DFT results

With r2SCAN meta-GGA, we obtain for Ni2Si2Zr in P4/nmm a nearest neighbours (Ni–Si) of 2.22 Å and a nearest neighbours (Zr–Si) of 2.92 Å. With r²SCAN+U, we obtain for KMn2O(HPO4)(PO4) in P21/m an effective density of valence states at 300 K of 1.5e+20 per cm³, a distance to the next valence band of its spin of 0.00 eV and a distance to the valence top of the other spin of 1.07 eV. Calculations on In5As3Se3 in Pmm2 with r²SCAN+rVV10 yield an electron density of states mass of 0.079 m_e, an effective density of conduction states at 300 K of 5.6e+17 per cm³, a distance to the next conduction band of 1.41 eV, a hole mass of 1.0 m_e, a hole density of states mass of 2.1 m_e and an effective density of valence states at 300 K of 7.6e+19 per cm³. With r2SCAN meta-GGA, we obtain for Sr2Pd3In in R-3m a states at the Fermi level per eV per atom of its element (Sr 4d) of 0.29, a states at the Fermi level per eV per atom of its element (Pd 4d) of 0.19, a states at the Fermi level per eV per atom of its element (In 5s) of 0.041 and a states at the Fermi level per eV per atom of its element (In 5p) of 0.85. Calculations on BiPd5Sc6 in Immm with r2SCAN meta-GGA yield a mean Bader charge (Sc) of 1.57 e, a mean Bader charge (Pd) of -1.63 e and a mean Bader charge (Bi) of -1.28 e. Measurements on Ba2CoCu2O2S2 (I4/mmm) find an ordered moment of 4.45 μB (for Co, powder neutron diffraction). Calculations on Ba2CoCu2O2S2 in I4/mmm with r2SCAN meta-GGA yield a largest spin moment within a sphere of 2.38 μB. With r²SCAN+U shifted to the HSE06 gap, we obtain for NiO6Pd2Se in C2/c a calculated onset above band gap of 0.03 eV, an onset of direct absorption at 10 per μm of 1.39 eV and an efficiency of an ideal solar cell 0.5 μm thick by direct absorption of 29.3 %. With r2SCAN meta-GGA, we obtain for Cu2SZr4 in C2/m an elastic constant (C46) of 4.8 GPa. With r²SCAN+rVV10, we obtain for I5Na3Tl2 in R-3m a formation energy of -1.16 eV per atom. With r²SCAN+U, we obtain for Ba7F23Mn8O10V2 in Cmmm a states at the Fermi level per eV per atom of its element (Ba 5d) of 0.003, a states at the Fermi level per eV per atom of its element (Mn 3d) of 0.22, a states at the Fermi level per eV per atom of its element (V 3d) of 0.11, a states at the Fermi level per eV per atom of its element (O 2p) of 0.097 and a states at the Fermi level per eV per atom of its element (F 2p) of 0.015. With r2SCAN meta-GGA, we obtain for ordered Cs1.5Rb0.5ReO4 in C2/m an electron mass (along b) of 6.1 m_e, an electron mass (at 2° from c) of 7.5 m_e and an electron mass (at 2° from the normal to the bc plane) of 29 m_e. Calculations on Na2O10Sm2Ti3 in I4/mmm with r2SCAN meta-GGA yield a mean Bader charge (Na) of 0.89 e, a mean Bader charge (Sm) of 2.23 e, a mean Bader charge (Ti) of 2.31 e and a mean Bader charge (O) of -1.32 e. With r²SCAN+U+rVV10, we obtain for Br4CsMnTl in P2_1/m a band centre from the valence band top (filled shells, Mn 3d) of -2.95 eV, an electrons per atom (filled shells, Br 4p) of 5.6 and a band centre from the valence band top (filled shells, Br 4p) of -1.64 eV. Calculations on AgCl6Cs2Hg in I4/mmm with r²SCAN+rVV10 yield a gap slope with pressure of -205 meV/GPa, a calculated gap slope with log volume of 4.47 eV, a calculated least direct gap slope with log volume of 2.49 eV, a log moment slope with log volume of 3.39 and a hydrostatic bulk modulus of 21.7 GPa. Calculations on HfSnY in P4/nmm with r2SCAN meta-GGA yield a states at the Fermi level of 0.57 per eV per atom. With r²SCAN+rVV10, we obtain for C7H16AgB11N4 in P-1 an electron mass (at 2° from [10−1]) of 3.8 m_e and an electron mass (at 8° from [101]) of 12 m_e.